First-principles data

* Cu1 Mn2 Pt5 in Cmmm, pH: 0: a Pourbaix diagram (r²SCAN, with tabulated energies of ions and oxides) driving force to decompose in water at pH 0 and 0.7 V 0.68 eV per atom, share of its atoms other than O and H that dissolve or leave as gas at pH 0 and 0.7 V 38 %, volume of the solids with oxygen that it turns into at pH 0 and 0.7 V, over its own 0.0